Calculations on the Mn-Fe-Ni compound MnFe2Ni2 in P4/mmm with MEAM (force field) yield an average volume per atom of 11.7 Å³ per atom.
With rev-vdW-DF2, we obtain for MoO3 (molybdenum oxide) in Cmcm (shear strain of +3.6% between the [100] and [001] directions) an elastic strain energy of 3.903 meV/atom and a shear stress of 2.723 GPa.
Calculations on Mg3F2Br4 in I4/mmm with RPBE yield a harmonic average of the effective mass of holes over crystal directions of 1.597 m_e.
Calculations on PbCsBr2Cl in P4/mmm (+1.6% (100) biaxial strain, out-of-plane dimension fixed) with r2SCAN yield a harmonic average of the effective mass of holes over crystal directions of 0.206 m_e, an elastic strain energy of 3.312 meV/atom and a mean in-plane stress (negative in compression) of 0.880 GPa.
Calculations on Ga3InN3Sb in Pmm2 (+1.6% uniaxial strain parallel to [100]) with GFN1-xTB (tight binding) yield an elastic strain energy of 0.776 meV/atom and a σ_uniaxial (tensile > 0) of 0.734 GPa.
Calculations on the Ti-In compound TiIn in Pm-3m with PBE (remark: doubtful) yield a magnetic moment per atom of 0.19 Bohr magnetons per atom.
With PBE+D3, we obtain for Ge2N2O in Imm2 (+3% uniaxial strain parallel to [010]) an effective mass of electrons of 0.34 m_e.
Calculations on chalcopyrite GaAgSe2 in I-42d ((001)-plane biaxial strain: +1.5%) with PET-MAD-S 1.6+D3(BJ) (machine-learned potential) yield an average volume per atom of 24.5 Å³ per atom. In the lab, unstrained GaAgSe2 (I-42d) shows a volume of 24.26 Å³/atom (diffraction).
With HSE06@PBE, we obtain for BAl5P6 in Cm a theoretical bandgap energy of 1.84 eV.
Calculations on HfZrO4 (hafnium zirconium oxide) in P-4m2 with PBEsol yield a formation energy from the elements of -3.54 eV atom⁻¹.
Calculations on the Ni-Ag compound NiAg in P-6m2 with PBEsol (remark: doubtful) yield a mean density of states in a window of roughly ±0.2 eV centred on EF of 1.084 states/eV per atom, a spin polarization near the Fermi level of -49.61 % and a largest on-site spin moment of 0.278 μB.
With PBE, we obtain for the Mg-Nb-V compound Mg7Nb4V2 in R-3m a largest on-site spin moment of 0.000 μB.
With PBEsol, we obtain for CoNi2Fe3 in P3m1 an a-axis lattice constant of 3.941 angstrom, a unit-cell edge length c of 4.844 angstrom, a mass per unit volume of 8.762 g/cm3 and a mean nearest-neighbor separation of 2.393 angstrom.
With SevenNet-0 (machine-learned potential), we obtain for MgHf2O5 (magnesium hafnium oxide) in Cmcm (-2.4% uniaxial strain parallel to [010]) an elastic strain energy of 4.514 meV/atom and a σ_uniaxial (tensile > 0) of -4.368 GPa.
Calculations on Si3Ge2Sn in P3m1 with PW91 yield a mean density of states in a window of roughly ±0.2 eV centred on EF of 0.055 states/eV per atom.
With Stillinger-Weber (force field), we obtain for zincblende ZnS in F-43m (-0.75% uniaxial strain parallel to [111]) an elastic strain energy of 0.233 meV/atom and a σ_uniaxial (tensile > 0) of -0.409 GPa.
With PBEsol, we obtain for CrMn5GaGe (chromium manganese gallium germanide) in Amm2 (shear strain of +1.8% between the [001] and [010] directions) (remark: doubtful) a magnetic moment per atom of 0.78 Bohr magnetons per atom.
With PBE, we obtain for AlBaSiH in P3m1 a theoretical bandgap energy of 0.72 eV.
Calculations on NiSi (nickel silicide) in Pmmn (pressure: 8 GPa) with PBE yield an a-axis lattice constant of 2.940 angstrom, a b-axis lattice constant of 3.260 angstrom, a unit-cell edge length c of 4.674 angstrom, a mass per unit volume of 6.433 g/cm3, a mean nearest-neighbor separation of 2.336 angstrom and a shortest Ni–neighbor distance in the first coordination shell of 2.336 angstrom. Experimentally, NiSi (Pmmn) has a = 3.021 Å (synchrotron powder XRD, on the paper's own axes). Experimentally, NiSi (orthorhombic, Pnma) at ambient pressure has a density of 5.92 g/cm³ (theoretical density).
Calculations on a sheet of PbO (lead oxide) with PBE yield an IP of 4.43 eV.
Calculations on Na5FBr4 in I4/mmm with PBEsol yield an average volume per atom of 25.5 Å³ per atom.
Calculations on Cd3S2Se in P3m1 (-1% biaxial strain in the (0001) plane) with PBE+SOC yield a theoretical bandgap energy of 0.52 eV.
Calculations on Ge4SSe3 in Pm with LDA yield an effective mass of electrons of 0.18 m_e.
Calculations on Sc2InAlO6 (scandium indium aluminum oxide) in R3 with PBE yield an effective mass of electrons of 0.49 m_e.
With PBE+D3(BJ), we obtain for PbSnP2 (lead tin phosphide) in R3m a harmonic average of the effective mass of holes over crystal directions of 0.414 m_e.
With PBEsol, we obtain for rutile-type SiO2 (-2.4% uniaxial strain parallel to [110]) a lowest zone-centre optic mode frequency (negative when imaginary) of 211.6 cm^-1 and a mean high-frequency relative permittivity of 3.457. In experiments on unstrained SiO2 (phase not stated), the electronic permittivity is 2.3 (from n squared).
With rev-vdW-DF2, we obtain for W3MoTe8 in P-6m2 (+1.2% uniaxial strain along [11-20]) a unit-cell edge length c of 28.13 angstrom, a mass per unit volume of 9.011 g/cm3, a mean nearest-neighbor separation of 2.733 angstrom, a shortest W–neighbor distance in the first coordination shell of 2.734 angstrom, a maximum distance from W to its first-shell neighbors of 2.743 angstrom and a mean transverse normal strain of -0.245 %.
Calculations on Ir3ZnN (iridium zinc nitride) in Pm-3m with PET-OMat-S (machine-learned potential) yield an average volume per atom of 13.6 Å³ per atom.
With PBEsol, we obtain for AlV2C MAX phase an average volume per atom of 11.7 Å³ per atom.
With PBEsol, we obtain for wurtzite AlN in P63mc (at 10 GPa) an incompressibility of 241 GPa. In the lab, AlN (wurtzite, P63mc) at ambient pressure shows a bulk modulus of 210 GPa (300 K, adiabatic, derived from single-crystal stiffnesses).
With GFN1-xTB (tight binding), we obtain for ZrTi3N4 (zirconium titanium nitride) in R-3m ((0001)-plane biaxial strain: -0.8%) an average volume per atom of 9.4 Å³ per atom.
Calculations on Pt3Zn3AlSn in Amm2 (at 3 GPa) with MACE-MPA-0 (machine-learned potential) yield an average volume per atom of 15.4 Å³ per atom.